We ran r2SCAN meta-GGA on a Ba-for-La substitution in KLaTi2O6 [Imm2] (site fraction 1/4) (remark: doubtful: the moment doesn't fit the electron count, so bands are partly filled on this k-mesh) and found that its total spin moment ms of the cell is 0.725 Bohr magnetons and its maximum local spin moment is 0.044 Bohr magnetons.
When La3Ag2NiGa3 [P-62m] is calculated with BEEF-vdW, the D(E) averaged from about 0.4 eV below to about 0.4 eV above EF is 0.773 states/eV per atom.
When dhcp Al is calculated with DFT-LDA, the D(E) averaged from about 0.4 eV below to about 0.4 eV above EF is 0.390 states/eV per atom.
We ran r2SCAN meta-GGA on MnV2Co6Ge3 [Immm] and found that its ΔEf is -0.29 eV/atom.
We ran r2SCAN+rVV10 on a Si-for-Sb substitution in Zr6VSb2 [P31m] (site fraction 1/6) and found that its energy of substitution is 0.32 eV.
We ran HSE12 on Sr2Ni3 [Cmce] and found that its theoretical band gap is 0.00 eV.
We ran r2SCAN meta-GGA on a neutral missing Ba atom in BaRhAl6 [P4/mmm] (32-atom simulation cell, with respect to the elemental phases) (remark: doubtful) and found that its ΔEf is 3.19 eV.
We ran DFT (PBEsol) on TiV3C2P2 [P3m1] and found that its average volume per atom is 11.1 Å3/atom.
When WMoPd4 [P4/mmm] is calculated with EAM (force field), the bulk modulus K is 144 GPa.
When Ga substituting for Ta in B-Ta2O5 [C2/c] (12.5% Ga) is calculated with TM, the total spin moment ms of the cell is 2.001 Bohr magnetons and the maximum local spin moment is 0.659 Bohr magnetons.
We ran DFT (PBEsol) on ZnIn2S4 [P-42m] and found that its calculated density is 4.295 g/cm^3, its average distance from each atom to its closest neighbor is 2.376 Å, its a-axis length is 5.525 Å, its length of lattice vector c is 5.360 Å and its average distance from S to its 3 nearest neighbors is 2.428 Å. In the lab, ZnIn2S4 ((III)a layered polytype, R3m) shows a density of 4.42 g/cm³.
When the (001) surface of Sc2TiMnSi2 [P-4m2] (14.1 Å film) is calculated with PBEsol+DMFT, the largest lasting magnetic moment of any d shell in the paramagnetic regime is 1.141 Bohr magnetons, the largest instantaneous d-shell magnetic moment is 2.268 Bohr magnetons and the QP mass enhancement is 1.708.
We ran r2SCAN meta-GGA on a neutral Sb vacancy (site 2 of 2) in Al5P2Sb3 [Imm2] (30-atom cell) and found that its theoretical ε(lowest unoccupied) − ε(highest occupied) is 0.052 eV.
When MnFe7 [I4/mmm] is calculated with DFT (PBEsol), the ΔEf is 0.03 eV/atom.
We ran r2SCAN meta-GGA on Mg4Rh2Ag3 [P-3m1] and found that its average volume per atom is 16.2 Å3/atom.
When Nb3WMo2 [Imma] is calculated with SG4, the D(E) averaged from about 0.4 eV below to about 0.4 eV above EF is 0.708 states/eV per atom.
When CaSe2O5 [C2/c] is calculated with HISS, the theoretical band gap is 5.73 eV.
When TaNbMoWSe8 [Pm] is calculated with PET-MAD-S 1.6 (machine-learned potential) (remark: doubtful: it includes the strain energy of another functional's geometry), the ΔEf is -0.81 eV/atom.
We ran r2SCAN+rVV10 on a (010)-oriented Au2GaSn2 surface [Cmc2_1] (13.0 Å thick film) and found that its specific surface energy is 0.78 J/m2.
We ran r2SCAN meta-GGA on a Hf-for-Zr substitution in ZrIr2In [P4/mmm] (site fraction 1/8) and found that its a-axis length is 4.324 Å, its length of lattice vector c is 3.660 Å, its mean dopant-site bond length (CN = 12) is 2.900 Å and its per-atom volume change ΔV/V0 is -0.166 %.
We ran HSE06 hybrid DFT on L12 Fe3Pt [Pm-3m] and found that its magnetic moment per atom is 2.43 Bohr magnetons per atom. Experiment gives it a saturation moment per atom of 2.15 μB.
We ran HSE06+D3(BJ) on a neutral Hf self-interstitial in Hf2SeTe3 [P-3m1] (36-atom simulation cell, with respect to the elemental phases) (remark: doubtful: it includes the strain energy of another functional's geometry) and found that its ΔEf is -0.54 eV.
We ran DFT (PBEsol) on Ti substituting for Nb in TaNb2W4Mo [Pmmm] (1 in 8) and found that its D(E) averaged from about 0.4 eV below to about 0.4 eV above EF is 0.572 states/eV per atom.
When the (100) surface of SrAg2SbAs [P4/nmm] (11.5 Å film) is calculated with r2SCAN meta-GGA, the work function is 4.25 eV.
We ran PET-OMAD-S+D3(BJ) (machine-learned potential) on Bi2S2Te [R3m] and found that its average volume per atom is 26.2 Å3/atom.
When a neutral missing Se atom in Ba3SSe2 [P-3m1] (24-atom simulation cell, with respect to the elemental phases) is calculated with HSE06 hybrid DFT (remark: doubtful: it includes the strain energy of another functional's geometry), the ΔEf is 5.05 eV.
When the (10-10) surface of Y6MnAs2 [P-62m] (13.5 Å film) is calculated with HSE06 hybrid DFT, the magnetic moment per atom is 0.08 Bohr magnetons per atom.
When the (10-10) surface of CoMoP2 [P63/mmc] (14.2 Å film) is calculated with r2SCAN meta-GGA, the theoretical band gap is 0.00 eV.
We ran r2SCAN meta-GGA on a (010)-oriented TaWMo2 surface [Immm] (4.5 Å thick film) and found that its specific surface energy is 3.07 J/m2.
We ran r2SCAN meta-GGA on Ba3LaFe2O9 [P-3m1] and found that its a-axis length is 5.774 Å and its length of lattice vector c is 7.292 Å.
We ran MACE-MPA-0 (machine-learned potential) on a neutral Al self-interstitial in Ag3Al4 [R3] (28-atom supercell, Al-rich conditions) and found that its ΔEf is 2.15 eV.
We ran DFT (PBEsol) on a (010)-oriented TaFeGe surface [Pnma] (3.8 Å thick film) and found that its work function is 4.47 eV.